Computed values

formula; space group; case; method; remark; result; experimental value
molybdenum tungsten oxide MoWO₅; I4mm; -; PW91; -; calculated band-gap energy 0.00 eV; -
SC16 GaAs; Pa3̄; at p = 1.5 GPa; PBE; -; mean atomic volume 21.6 Å³ per atom; GaAs (F-43m) at ambient pressure: volume = 22.59 Å³/atom (diffraction)
magnesium cadmium zinc oxide Mg₂CdZnO₄; Pm; -0.8% biaxial strain parallel to (001); revPBE+D3(BJ); doubtful; hole effective mass (harmonic mean over directions) 0.903 m_e; -
sodium copper chromium fluoride Na₄CuCrF₈; P4/mmm; -; PBE+U; -; ΔEf -2.65 eV atom⁻¹; -
LaTiAl2O6; I-42m; at 1.5 GPa; MACE-MPA-0 (machine-learned potential); -; mean atomic volume 10.2 Å³ per atom; -
cubic perovskite RbZnF₃; -; +2.25% [110]/[001] shear strain; rSCAN; -; calculated band-gap energy 4.85 eV; -
TaSbO₅; Amm2; -; HSE06@PBE; -; calculated band-gap energy 3.01 eV; -
Mo₄SSe₇; P3m1; -; GFN1-xTB (tight binding); doubtful: it relaxed to a cell whose proportions differ from the given one's by over 8%; mean atomic volume 20.0 Å³ per atom; -
wurtzite GaP; P63mc; -; GW (G₀W₀@PBE); -; calculated smallest direct gap 1.891 eV; GaP (P63mc): band gap = 2.19 eV (nanostructure, film, 10 K, photoluminescence excitation)
LiHgPO₄; Pnma; -; HSEsol; -; calculated smallest direct gap 3.175 eV; -
intermetallic TaNb₃Co₈; R3m; -; PET-OMat-S (machine-learned potential); -; bulk elastic modulus 207 GPa; -
sodium lithium sulfide Na₅LiS₆; Amm2; +0.8% biaxial strain parallel to (010); WC; -; me* 0.34 m_e; -
TaNbMo3; Cm; +2% uniaxial strain along [010]; rev-vdW-DF2; -; "density of states N(E) averaged over approximately EF ± 0.2 eV 0.553 states/eV per atom; E(ε) − E(0) 6.651 meV atom⁻¹; uniaxial stress (tension positive) 6.287 GPa"; -
B₂NSb; P3m1; -; PBEsol; -; "density of states N(E) averaged over approximately EF ± 0.2 eV 0.249 states/eV per atom; mean Fermi velocity ⟨vF⟩ 4.383 10⁵ m/s"; -
tungsten molybdenum oxide WMoO₆; Imma; ε_biax = +1% in the (100) plane, all other strains zero; PET-OMAD-S (machine-learned potential); -; "E(ε) − E(0) 3.316 meV atom⁻¹; mean biaxial stress (tension positive) 3.648 GPa"; -
K2OsCl4Br2; Imm2; at 2 GPa; PBEsol; -; mean atomic volume 24.5 Å³ per atom; -